{"formula": "YMn6Sn3SiGe2", "sg": "P-6m2", "xc": "DFT (r2SCAN)", "electronic DOS in a window of about ±0.4 eV centered on the Fermi energy [states/eV per atom]": 0.527, "near-EF spin polarization [%]": -13.32, "maximum site-projected spin moment [μ_B]": 2.618}
{"formula": "tetragonal GeHf2SnO8", "sg": "P-4m2, no. 115", "xc": "revTPSS", "remark": "doubtful: it includes the strain energy of another functional's geometry", "energy of mixing ΔE_mix (reference states: GeHf3O8 and GeSn3O8, both in space group P-4m2) [meV atom⁻¹]": -38.65}
{"formula": "monoclinic Zn7CdS2Se2Te4", "sg": "Pm, no. 6", "xc": "Stillinger-Weber (force field)", "polycrystalline shear wave velocity [km s⁻¹]": 2.458, "θD from elastic constants [K]": 278.7}
{"formula": "monoclinic Pb4SnS5", "sg": "C2/m, no. 12", "xc": "PBE0", "remark": "doubtful: the step to a band edge, which was taken from another method's bands, may not hold here", "calculated energy gap [eV]": 1.13, "measured": "Pb0.8Sn0.2S (alloy, Pnma): band gap = 1.22 eV (295 K, diffuse reflectance)"}